Ca5(PO4)3F (P63/m): calculated and measured properties

### C12
| source | value | notes |
|---|---|---|
| revPBE | 27.7 GPa | calculated |
| PBE0 | 40.9 GPa | calculated |
| r²SCAN0 | 50.1 GPa | calculated |
| HSE06 | 40.5 GPa | calculated |
| vdW-DF-cx | 45.8 GPa | calculated |
| r2SCAN | 49.2 GPa | calculated |
| PBE | 36.6 GPa | calculated |
| SCAN | 52.8 GPa | calculated |
| B3LYP | 36.1 GPa | calculated |
| r²SCAN+D4 | 51.7 GPa | calculated |
| revTPSS | 42.7 GPa | calculated |
| r²SCAN+D3 | 53.6 GPa | calculated |
| AM05 | 37.6 GPa | calculated |
| MS2 | 46.2 GPa | calculated |
| experiment | 44.5 GPa | fluorapatite, single crystal, 298 K, natural crystal, ultrasonic pulse superposition |
| experiment | 46 GPa | fluorapatite, 298 K |
| experiment | 49.99 GPa | ultrasonic |
| experiment | 50 GPa | by ultrasound, on a single crystal |

### Poisson's ratio
| source | value | notes |
|---|---|---|
| r²SCAN+D3 | 0.301 | calculated |
| RPBE | 0.278 | calculated |
| r²SCAN+rVV10 | 0.3 | calculated |
| HSE06 | 0.293 | calculated |
| r²SCAN0 | 0.293 | calculated |
| vdW-DF-cx | 0.3 | calculated |
| r2SCAN | 0.296 | calculated |
| PBE | 0.297 | calculated |
| BEEF-vdW | 0.28 | calculated |
| B3LYP | 0.298 | calculated |
| revPBE | 0.281 | calculated |
| MS2 | 0.292 | calculated |
| r²SCAN+D4 | 0.3 | calculated |
| PBE0 | 0.293 | calculated |
| experiment | 0.27 | fluorapatite, isotropic polycrystal average |
| experiment | 0.28 | apatite, powder, natural mineral, isotropic compact, extrapolated from high pressure to full density, ultrasonic wave propagation |

### C33
| source | value | notes |
|---|---|---|
| r²SCAN+D3 | 202 GPa | calculated |
| MS2 | 186 GPa | calculated |
| revTPSS | 178 GPa | calculated |
| HSE06 | 181 GPa | calculated |
| PBE | 165 GPa | calculated |
| r²SCANh | 196 GPa | calculated |
| SCAN | 195 GPa | calculated |
| r2SCAN | 193 GPa | calculated |
| BLYP | 159 GPa | calculated |
| PBE0 | 182 GPa | calculated |
| revPBE | 146 GPa | calculated |
| B3LYP | 175 GPa | calculated |
| BEEF-vdW | 159 GPa | calculated |
| AM05 | 173 GPa | calculated |
| experiment | 180.5 GPa | fluorapatite, single crystal, 298 K |
| experiment | 185 GPa | fluorapatite, single crystal, 298 K, natural Durango crystal, adiabatic, ultrasonic pulse superposition |
| experiment | 185.7 GPa | ultrasonic |
| experiment | 178 GPa | apatite |